First-principles data

Formula; Space group; Case; Method; V/N [Å^3/atom]; experiment
Co2IrMo; Amm2; -; r2SCAN; 12.7; -
LaAmI6; P-6; 1 + 1 superlattice; PBEsol; 37.1; -
Cu2GdLuSi2; P-3m1; 1/1 SL; PBEsol; 17.6; -
Cu4LaLi2P4Y; P-3m1; 1/1 SL; PBEsol; 15.0; -
Au2HfNi2Si4Zr; P-4m2; 1/1 SL; PET-OMat-S (machine-learned potential); 15.4; -
Se2Ta; R-3m; -; LDA; 20.9; Se2Ta (P63/mmc): volume 21.75 Å³/atom (diffraction)
Ag4GeS2SiTe4; Cm; 2/2 SL; HSE06; 27.6; -
CuAl2Ru2; P4/m; 1 + 1 superlattice; PBEsol; 13.1; -
CSi; Cmmm; -; PBEsol; 14.6; CSi (R3m): volume 10.33 Å³/atom (diffraction)
Bi4STe2; R-3m; -; HSE06+D3(BJ); 30.4; -
LaO8Ta2Y; P2/c; 2/2 SL; r2SCAN; 13.1; -
Ag2Au8NbTa; P4/mmm; 2/2 SL; PET-MAD-S 1.6 (machine-learned potential); 17.7; -
Cd3Mg3Se2Te4; Cm; -; HSE06; 31.9; -
As2Au3CsKRb; R-3m; 2/2 SL; HSE06; 31.0; -
Au2ScTi; P2/m; 2/2 SL; SevenNet-l3i5 (machine-learned potential); 18.5; -
NbSeSH; P3m1; 3 + 3 superlattice; r²SCAN+D3(BJ); 15.8; -